Calculated properties

Compound  Symmetry  Case  Functional  Result  experiment
corundum-type indium oxide  R-3c  -  PET-OMAD-S (machine-learned potential)  volume 13 Å³ per atom  volume = 12.61 Å³/atom (diffraction)
trigonal In4Se3S  P3m1  biaxial ε∥ = -1.5%, (0001) plane  PBE+D3(BJ)  conduction-band effective mass 0.11 m_e  -
KMgSb  P4/nmm  -3% biaxial strain in the (001) plane, other dimensions held  DFT (PBE)  strain energy per atom 11.97 meV/atom; average of the two in-plane principal stresses (tension taken as positive) -2.088 GPa  -
tetragonal Cr-Cu-Hg-Zn compound CrCuHgZn  P4mm  under 8 GPa  DFT (PBEsol)  electronic density of states near the Fermi level (within about 0.2 eV) 0.495 states/eV per atom; average band velocity magnitude at EF 5.083 10⁵ m/s; spin polarisation near the Fermi level -18.94 %; largest single-site spin moment (m_max) 3.089 μB  -
monoclinic HfCdSi2O7  C2  -  DFT (PBEsol)  E_f -2.8 eV/atom  -
BaTiO3  Amm2  -  DFT (PBEsol)  lattice parameter a 3.961 angstrom; cell parameter along the b axis 5.684 angstrom; c 5.706 angstrom; ρ_calc 6.028 g/cm³; mean nearest-neighbor separation 2.071 angstrom; minimum Ti–neighbor distance d_min 1.867 angstrom  a = 3.99, b = 5.669, c = 5.682 Å (diffraction, on the paper's own axes); BaTiO3 (phase not stated): density = 6.017 g/cm³ (annealed commercial powder, X-ray diffraction)
rhombohedral SnGeC3  R3m  -  DFT-LDA  E_f 1.0 eV/atom  -
monoclinic Si3C2Ge  Cm  -  DFT (PBEsol)  E_f 0.2 eV/atom  -